La2LuZr5S11 [No. 8]
functional: r2SCAN
formation enthalpy: -2.06 eV atom⁻¹

Mn4SiB4 [No. 71]
functional: r2SCAN
modulus of elasticity in shear: 152 GPa
modulus of elasticity: 370 GPa

skinnerite (Cu3SbS3)
functional: HSE06
calculated Eg: 1.76 eV
experiment: Cu3SbS3 (phase not stated): band gap 1.83 eV (approximate value)

GaAlTeO6 [No. 102], (100) facet
functional: r2SCAN
γ_surf: 1.54 J m⁻²

SrV2O5 [No. 59], (301) facet
functional: r2SCAN
γ_surf: 0.99 J m⁻²

NaO2 [No. 58]
functional: r2SCAN+rVV10
maximum local moment m_max: 0.31 μB
magnetisation μ0M: 0.00 T
FM stabilisation energy against the most favourable competing order: -10 meV per magnetic atom

Tl2OsO6 [No. 136]
functional: r2SCAN
modulus of elasticity in shear: 39 GPa
modulus of elasticity: 107 GPa

delafossite CuAlO2 [No. 166]
functional: HSE06
formation enthalpy: -2.19 eV atom⁻¹

Rb2CuZnAlTe4 [No. 23]
functional: r2SCAN+rVV10
D_calc: 4.95 g/cm³
cohesive energy (E_coh): 3.14 eV atom⁻¹

Zr8RuRh3Cu4Sn8 [No. 81]
functional: r2SCAN
formation enthalpy: -0.65 eV atom⁻¹

Pd8Au7In3 [No. 38]
functional: r2SCAN+rVV10
D_calc: 14.46 g/cm³
decomposition energy (negative if stable): 2 meV atom⁻¹
cohesive energy (E_coh): 4.22 eV atom⁻¹
electronic density of states at the Fermi level N(EF): 0.20 per eV per atom

NaLi3F4 [No. 221]
functional: r2SCAN
formation enthalpy: -3.04 eV atom⁻¹

Ag32O15N16TeS8 [No. 1]
functional: r2SCANh
calculated fundamental gap including spin–orbit effects: 1.57 eV
D_calc: 6.47 g/cm³
decomposition energy (negative if stable): 427 meV atom⁻¹

LaBS3 [No. 33]
functional: HSE06
calculated Eg: 3.47 eV
experiment: band gap 2.9 eV (powder, diffuse reflectance)

MgV3O7 [No. 62]
functional: r2SCAN+U
remark: the magnetic order is undecided
magnetic moment: 0.00 Bohr magnetons per atom

ScAlHf2N2 [No. 194]
functional: r2SCAN
compression modulus: 175 GPa